{"formula": "cubic Rb2AgSbCl6", "xc": "r²SCAN+rVV10", "mean atomic volume [Å3/atom]": 29}
{"formula": "silver bismuth sulphide", "sg": "C2/c, No. 15", "xc": "r2SCAN meta-GGA", "mean atomic volume [Å3/atom]": 23, "experimental value": "AgBiS2 (P-3m1): volume 22.79 Å³/atom (diffraction)"}